Calculated properties

Ra3In4O9 (R-3m); HSE06; calculated lowest direct bandgap: 2.77 eV; calculated band gap with SOC: 2.74 eV
BaRh2Si9 (C2/c); r2SCAN; calculated lowest direct bandgap: 0.30 eV
V₂O₅ (C2/m, No. 12); HSE06; calculated lowest direct bandgap: 3.31 eV; vs lab value: V2O5 (Pmmn): smallest direct gap = 2.3 eV (powder, diffuse reflectance)
Sb₂TeS₅ (Cmcm, No. 63); HSE06; calculated lowest direct bandgap: 0.86 eV
RuSi4P4 (P1); HSE06; calculated lowest direct bandgap: 2.42 eV; calculated band gap with SOC: 2.19 eV; crystal density: 3.74 g/cm³; E_compound − E_competing phases: -80 meV per atom; vs lab value: band gap = 1.9 eV (powder, diffuse reflectance)
InNbO₃ (I4₁md, No. 109), treated as non-magnetic; HSE06; calculated lowest direct bandgap: 0.98 eV; crystal density: 5.68 g/cm³
Nd₃FeO₆ (Cmc2₁, No. 36); HSE06 (remark: 4f levels left out); calculated lowest direct bandgap: 4.69 eV
AuGaO₂ (P6₃/mmc, No. 194); r2SCAN; calculated lowest direct bandgap: 2.06 eV
K₂CdO₂ (Pbcn, No. 60); HSE06; calculated lowest direct bandgap: 2.84 eV; calculated band gap with SOC: 2.78 eV
RbUBr6 (R-3); HSE06; calculated lowest direct bandgap: 2.86 eV; calculated band gap with SOC: 2.64 eV
ReSbO₆ (P2₁/m, No. 11); r2SCAN+rVV10; calculated lowest direct bandgap: 2.12 eV
LiZr₂N₃ (Cmcm, No. 63); HSE06; calculated lowest direct bandgap: 1.36 eV; calculated band gap with SOC: 1.35 eV
α-CsReO4 (I41/amd); r2SCAN+rVV10; calculated lowest direct bandgap: 4.78 eV
Sr₂Zn₃O₅ (Amm2, No. 38); HSE06; calculated lowest direct bandgap: 3.50 eV
GdY₃Te₄I₄ (Cmm2, No. 35); HSE06; calculated lowest direct bandgap: 2.12 eV; calculated band gap with SOC: 1.83 eV
Y₃CoO₆ (Cmc2₁, No. 36); HSE06; calculated lowest direct bandgap: 3.33 eV
Ag₂Al₂TeS₃ (C2, No. 5); HSE06; calculated lowest direct bandgap: 2.64 eV; calculated band gap with SOC: 2.54 eV; crystal density: 4.35 g/cm³; E_compound − E_competing phases: 40 meV per atom
Ag₂BeSnTe₄ (I4̄, No. 82); HSE06; calculated lowest direct bandgap: 1.17 eV; calculated band gap with SOC: 0.87 eV
RbY(SeO₄)₂ (I4̄, No. 82); HSE06; calculated lowest direct bandgap: 5.52 eV
keatite (SiO₂) (P4₃2₁2, No. 96); HSE06; calculated lowest direct bandgap: 7.66 eV; vs lab value: SiO2 (P42/mnm): optical gap = 8.75 eV (single crystal, 290 K, optical absorption threshold)
Sc₂O₃ (R3̄c, No. 167); HSE06; calculated lowest direct bandgap: 6.18 eV; vs lab value: Sc2O3 (Ia-3): band gap = 6.0 eV (approximate)
Cd(IO3)F (P212121); HSE06; calculated lowest direct bandgap: 5.57 eV; crystal density: 5.70 g/cm³; E_compound − E_competing phases: -19 meV per atom
wurtzite-stannite Ag₂ZnGeS₄; HSE06; calculated lowest direct bandgap: 1.89 eV; calculated band gap with SOC: 1.89 eV; crystal density: 4.59 g/cm³; E_compound − E_competing phases: 12 meV per atom; vs lab value: Ag2ZnGeS4 (tetragonal): density = 4.6799 g/cm³ (calculated from X-ray lattice parameters); Ag2ZnGeS4 (tetragonal, I-42m): band gap = 2.5 eV
Sb₁₆Se₂₁S₃ (P1̄, No. 2); HSE06; calculated lowest direct bandgap: 1.53 eV; calculated band gap with SOC: 1.38 eV